DFT results

Crystal, Symmetry, Case, experiment, Functional, Result
GeSn₂ZnO₄, P4/nmm, -, -, rVV10, formation energy -1.30 eV per atom
TaVCN, P31m, -0.75% uniaxial strain along [11-20], -, RPBE, computed band gap 0.00 eV
ordered AlSe₀.₇₅S₀.₂₅, P3m1, -, -, PBE+D3(BJ), computed smallest direct gap 2.229 eV
potassium zinc phosphide K₄ZnP₂, C222₁, +4.5% biaxial strain in the (001) plane, unstrained K4ZnP2 (R-3m): volume = 34.53 Å³/atom (diffraction), LDA, volume 30.8 Å³ per atom
hafnium zirconium titanium nitride HfZrTiN₃, Imm2, -1.5% biaxial strain in the (001) plane, -, rev-vdW-DF2, "density of states within about 0.2 eV of the Fermi level 0.378 states/eV per atom; energy relative to the unstrained cell 8.277 meV/atom; mean in-plane stress, positive in tension -8.177 GPa"
hcp Cu, P63/mmc, +1.2% biaxial strain in the (11-20) plane, -, GFN1-xTB (tight binding), "energy relative to the unstrained cell 1.108 meV/atom; mean in-plane stress, positive in tension 1.004 GPa"
TiNbAlC, P-3m1, P-3m1 order with 0% unlike pairs, -, LAK, density of states within about 0.4 eV of the Fermi level 0.316 states/eV per atom
cinnabar-type mercuric oxide, -, +1.5% uniaxial strain along [1-100], -, PBEsol+D3(BJ)-ATM, "energy relative to the unstrained cell 0.451 meV/atom; uniaxial stress, positive in tension 0.596 GPa"